PET-OMat-S (machine-learned potential) run on As3Ga4InSb2 (space group Imm2) (remark: without LO-TO splitting) finished: highest optical phonon frequency at Γ = 239 cm⁻¹
vdW-DF2 run on Pb2SrTe3 (space group P-3m1) (remark: without LO-TO splitting) finished: highest optical phonon frequency at Γ = 131 cm⁻¹
SevenNet-0 (machine-learned potential) run on BCu2InO4 (space group I-4) (remark: without LO-TO splitting) finished: highest optical phonon frequency at Γ = 813 cm⁻¹
MACE-MPA-0 (machine-learned potential) run on Hf5CN4 (space group R-3m) (remark: without LO-TO splitting) finished: highest optical phonon frequency at Γ = 501 cm⁻¹
SevenNet-0 (machine-learned potential) run on CuFe4Sc5 (space group P4/mmm) (remark: without LO-TO splitting) finished: highest optical phonon frequency at Γ = 226 cm⁻¹
r2SCAN+D3(BJ) run on C10H16N4O4 (space group P21/c) (remark: without LO-TO splitting) finished: highest optical phonon frequency at Γ = 3232 cm⁻¹
PET-OMat-S+D3(BJ) (machine-learned potential) run on C4H5N3Se (space group P-1), P = 1.5 GPa (remark: without LO-TO splitting) finished: highest optical phonon frequency at Γ = 3140 cm⁻¹
MACE-MPA-0 (machine-learned potential) run on CoFeMnNi5 (space group Amm2) (remark: without LO-TO splitting) finished: highest optical phonon frequency at Γ = 269 cm⁻¹
PET-MAD-S 1.6 (machine-learned potential) run on CdNa2S4Si (space group I-42m) (remark: without LO-TO splitting) finished: highest optical phonon frequency at Γ = 519 cm⁻¹
SevenNet-l3i5 (machine-learned potential) run on Co7RhNi2 (space group P3m1) (remark: without LO-TO splitting) finished: highest optical phonon frequency at Γ = 313 cm⁻¹
PBEsol run on Ir2Mo3Ni (space group P-6m2) (remark: without LO-TO splitting) finished: highest optical phonon frequency at Γ = 252 cm⁻¹
PBEsol run on Bi2AlS4Cl (space group C2/m) (remark: without LO-TO splitting) finished: highest optical phonon frequency at Γ = 370 cm⁻¹
MACE-MPA-0 (machine-learned potential) run on CrTi2MoN4 (space group R3m) (remark: without LO-TO splitting) finished: highest optical phonon frequency at Γ = 545 cm⁻¹
GFN1-xTB (tight binding) run on Al4AsGaP4 (space group I-4) (remark: without LO-TO splitting) finished: highest optical phonon frequency at Γ = 401 cm⁻¹
HSE06 run on IrCo2Cu2Al (space group Imm2) (remark: doubtful; without LO-TO splitting) finished: highest optical phonon frequency at Γ = 339 cm⁻¹
PBEsol run on Sc2Sn3Ti3Zr (space group Amm2) (remark: without LO-TO splitting) finished: highest optical phonon frequency at Γ = 266 cm⁻¹
SevenNet-l3i5 (machine-learned potential) run on C40 chromium disilicide, ε_[0001] = +1%, uniaxial (remark: without LO-TO splitting) finished: highest optical phonon frequency at Γ = 386 cm⁻¹; vs experiment: unstrained CrSi2 (P6422): highest zone-centre phonon 456 cm⁻¹ (single crystal, 295 K, circularly polarised Raman)
AM05 run on MoNb (space group Pm-3m) (remark: without LO-TO splitting) finished: highest optical phonon frequency at Γ = 261 cm⁻¹
PET-OMat-S+D3(BJ) (machine-learned potential) run on C2H12Ga2N2 (space group P21/c), P = 4 GPa (remark: without LO-TO splitting) finished: highest optical phonon frequency at Γ = 3297 cm⁻¹
PET-OMat-S (machine-learned potential) run on Ag2P4Sr3Zn2 (space group P-3m1) (remark: without LO-TO splitting) finished: highest optical phonon frequency at Γ = 281 cm⁻¹
MACE-MPA-0+D3(BJ) (machine-learned potential) run on zinc-blende MgSe (space group F-43m) (remark: without LO-TO splitting) finished: highest optical phonon frequency at Γ = 265 cm⁻¹
PET-MAD-S 1.6 (machine-learned potential) run on AgLaNZr (space group Cmcm) (remark: without LO-TO splitting) finished: highest optical phonon frequency at Γ = 406 cm⁻¹
PBEsol run on Na4O5S (space group I4) (remark: without LO-TO splitting) finished: highest optical phonon frequency at Γ = 894 cm⁻¹
PET-OMat-S (machine-learned potential) run on ordered ScTe0.5S0.5 (space group R-3m) (remark: without LO-TO splitting) finished: highest optical phonon frequency at Γ = 327 cm⁻¹
MACE-MPA-0 (machine-learned potential) run on FeIn4Mn4Ni4Ru3 (space group P-43m) (remark: without LO-TO splitting) finished: highest optical phonon frequency at Γ = 234 cm⁻¹
PET-OMat-S (machine-learned potential) run on B2CeCu3 (space group P6/mmm) (remark: without LO-TO splitting) finished: highest optical phonon frequency at Γ = 472 cm⁻¹
PBEsol run on Cd3Se4TeZn2 (space group R3m) (remark: without LO-TO splitting) finished: highest optical phonon frequency at Γ = 218 cm⁻¹
MACE-MPA-0 (machine-learned potential) run on CdSe3TeZn3 (space group R3m) (remark: without LO-TO splitting) finished: highest optical phonon frequency at Γ = 221 cm⁻¹
MACE-MPA-0 (machine-learned potential) run on Ag2Co3Ta2 (space group R3m) (remark: without LO-TO splitting) finished: highest optical phonon frequency at Γ = 179 cm⁻¹
PBEsol run on Ti3AuIn2 (space group P4/mmm) (remark: without LO-TO splitting) finished: highest optical phonon frequency at Γ = 242 cm⁻¹
EAM (force field) run on Ni3Zr5 (space group P4/mmm) (remark: without LO-TO splitting) finished: highest optical phonon frequency at Γ = 222 cm⁻¹
PBEsol+D3 run on Sb2TeZn (space group R3m) (remark: without LO-TO splitting) finished: highest optical phonon frequency at Γ = 211 cm⁻¹